DFT results

At the DFT (PBE) level, GaIn₃N₄ (P3m1, no. 156) (+1% biaxial strain in the (0001) plane) shows a theoretical VBM–CBM gap of 0.0 eV.

At the BLYP level, willemite-II N₄Si₃ (-1.5% biaxial strain in the (111) plane) shows a cell volume per atom of 10 A^3/atom. When unstrained N4Si3 (P63/m) is measured, the volume is 10.39 Å³/atom (200 K, diffraction).